Calculated properties

Calculations on WMo2VS8 (Pmm2) (-2.25% biaxial strain in (100), no Poisson relaxation) with GFN1-xTB (tight binding) yield an average DOS within approximately ±0.4 eV of the Fermi level of 0.424 states/eV per atom, a strain energy of 7.052 meV per atom and a half-trace of the in-plane stress tensor (compression negative) of -3.285 GPa. With PET-MAD-S 1.6 (machine-learned potential), we obtain for W2MoSi6 (C2/m) (+1.5% biaxial strain in (001), no Poisson relaxation) a strain energy of 9.334 meV per atom and a half-trace of the in-plane stress tensor (compression negative) of 7.182 GPa. Calculations on GaAlN2 (Pmn21) (-0.8% biaxial strain in the (001) plane) with DFT (PBE) yield a longest Ga–neighbour distance in the first coordination sphere of 1.969 angstrom and an out-of-plane strain normal to (001) of 0.380 %. With rSCAN, we obtain for willemite-II Si3N4 (remark: doubtful: it includes the strain energy of another functional's geometry) a formation enthalpy of -1.2 eV per atom. When Si3N4 (β, P63) is measured, the formation enthalpy is -852 kJ/mol. Calculations on CoMo (Pm-3m) with DFT-LDA (remark: doubtful) yield a V/N of 13 Å^3/atom. Calculations on Hg3Zn5S8 (P3m1) (+3% biaxial strain in (0001), no Poisson relaxation) with HSE06@PBE yield a theoretical bandgap of 1.4 eV. With r2SCAN meta-GGA, we obtain for KSbO3 (R-3) a me* of 0.45 m_0. Calculations on CdZnO2 (R3m) (+1% biaxial strain in the (11-20) plane) with SevenNet-l3i5+D3(BJ) (machine-learned potential) (remark: without LO-TO splitting) yield a highest phonon wavenumber at q = 0 (without LO–TO splitting) of 532 cm^-1. Calculations on SrHgO2 (Pnma) with r2SCAN meta-GGA yield a V/N of 16 Å^3/atom. Experiment gives SrHgO2 (P3221) a volume of 20.14 Å³/atom (diffraction). With Stillinger-Weber (force field), we obtain for Hg2SSe (P3m1) a V/N of 27 Å^3/atom. Calculations on Sn5Ge4Si (R3m) with SevenNet-l3i5 (machine-learned potential) yield an elastic constant C44 of 15.05 GPa. With DFT (PBEsol), we obtain for TaNb7P8 (P2/m) a density of 7.047 g cm⁻³, an average nearest-neighbour interatomic distance of 2.461 angstrom, a length of lattice vector a of 6.180 angstrom, a b-axis lattice constant of 3.551 angstrom, a lattice parameter c of 11.74 angstrom and a cell angle beta (conventional cell) of 99.20 degrees. With DFT (PBE), we obtain for In2GaAlO6 (P-6m2) (at 3 GPa) a V/N of 11 Å^3/atom. With DFT (PBEsol), we obtain for MgCd2SeTe2 (P3m1) (-2.4% strain along [1-100], no Poisson relaxation) a frequency of the lowest Γ-point optical mode (negative values denote imaginary frequencies) of 24.30 cm^-1. Calculations on BeLa2Sb2Te (P-6m2) (pressurized to 1.5 GPa) with rev-vdW-DF2 yield a hole effective mass (harmonic mean over directions) of 0.423 m_0. With WC, we obtain for a sheet of HfZrTe2Se2 (remark: doubtful) a workfunction of 5.0 eV. With DFT (PBE), we obtain for Co2NiSi6 (I4/mmm) (+1% axial strain in the [100] direction) a V/N of 13 Å^3/atom. With DFT (PBEsol), we obtain for LuYO3 (P3m1) (+2% (0001) biaxial strain) (remark: doubtful) a longest Lu–neighbour distance in the first coordination sphere of 2.166 angstrom. With PET-MAD-S 1.6+D3(BJ) (machine-learned potential), we obtain for Cd3HgZn2Se6 (P3m1) a formation enthalpy of -0.7 eV per atom. Calculations on SiGe7 (Cm) (+2% biaxial strain in the (010) plane) with r2SCAN+rVV10 yield a V/N of 23 Å^3/atom. Calculations on Ni4MgGe (P-6m2) with DFT (PBEsol) yield an average DOS within approximately ±0.2 eV of the Fermi level of 0.627 states/eV per atom. With DFT (PBEsol), we obtain for GeSiN2O (P21) (-2.4% (001) biaxial strain) a length of lattice vector a of 5.243 angstrom, a b-axis lattice constant of 4.869 angstrom, a lattice parameter c of 5.426 angstrom, a density of 3.868 g cm⁻³, an average nearest-neighbour interatomic distance of 1.692 angstrom and a distance from germanium to the closest atom in its first coordination shell of 1.758 angstrom. Calculations on HfPtS4 (P3m1) with rev-vdW-DF2 yield a hole effective mass (harmonic mean over directions) of 1.157 m_0, a polycrystalline shear modulus in the Voigt-Reuss-Hill approximation of 25.27 GPa, an aggregate Young's modulus Y (VRH) of 63.20 GPa, an elastic constant C11 of 156.3 GPa and an elastic constant C12 of 40.41 GPa. Calculations on ZnFeGa4O8 (F-43m) (at 9 GPa) with revTPSS yield a maximum site-projected spin moment of 3.479 μ_B.